DFT results

Formula & Symmetry & Case & Method & Remark & Highest zone-center phonon [cm-1] & lab value \\
\hline
stannite Cu2CdGeTe4 & - & uniaxially strained by +1.6% along [001] & GGA-PBEsol & without LO-TO splitting & 219 & - \\
Sr2OS & R-3m & on the lattice of Ba2OS & PET-OMat-S (machine-learned potential) & without LO-TO splitting & 245 & - \\
magnesium titanate & Pnma & cell parameters taken from MgSiO3 & r²SCAN & without LO-TO splitting & 970 & unstrained MgTiO3 (R-3): highest zone-centre phonon = 714 cm⁻¹ (powder, 293 K, Raman spectroscopy) \\
Nb2Ni4Al3Ge3 & I4/mmm & at a pressure of 20 GPa & GGA-PBEsol & without LO-TO splitting & 388 & - \\